First-principles data

Q: What does HSE06+D3 give for trigonal Gd2CBr2 (#164)?
A: The formation energy is -1.42 eV per atom.

Q: What does DFT (PBE) give for tetragonal Na3Hg2 (#136)?
A: The formation energy is -0.19 eV per atom.
In the lab, Na3Hg2 (P42/mnm) shows a formation enthalpy of -86.6 kJ/mol (powder, 291 K, calorimetry).

Task: estimate the DFT (r2SCAN) result for tetragonal KAuTe2 (#127).
Answer: r2SCAN electronic dielectric constant 8.95

Task: estimate the DFT (PBE) result for monoclinic Rb2Mn5Te6 (#8).
Answer: maximum magnetic moment on an individual atom 3.96 μB, saturation magnetic polarisation J_s 0.00 T and E(lowest non-FM order) − E(FM) -380 meV per magnetic atom

Q: What does DFT (r2SCAN) give for rhombohedral Mg2CdB2 (#166)?
A: The energy above the lowest-energy combination of other phases is 21 meV/atom.

Task: estimate the DFT (PBE) result for tetragonal BaCa2FeTe4Br (#140).
Answer: total magnetic moment per atom 0.00 μB/atom

Task: estimate the RPBE result for cubic La3Au3Sb4 (#220) (compare: mixture).
Answer: GGA-RPBE atomic volume 27.58 Å³/atom and RPBE formation energy -0.946 eV per atom

Task: estimate the r2SCAN+U result for tetragonal KO (#139).
Answer: calculated E_g (direct) 1.22 eV

Q: What does DFT (r2SCAN) give for rhombohedral La3Mg4Cd4 (#166)?
A: The V/N is 26.8 Å³/atom.

Task: estimate the DFT (r2SCAN) result for tetragonal Sr2CrRuO6 (#127).
Answer: V/N 11.7 Å³/atom

Task: estimate the DFT (r2SCAN) result for cubic Ce3SiCl3 (#221).
Answer: V/N 29.1 Å³/atom

Q: What does DFT (r2SCAN) give for CrF3 (R-3c)?
A: The formation energy is -3.10 eV per atom.
In experiments on it, the formation enthalpy is -1159 kJ/mol (hexagonal, 298 K).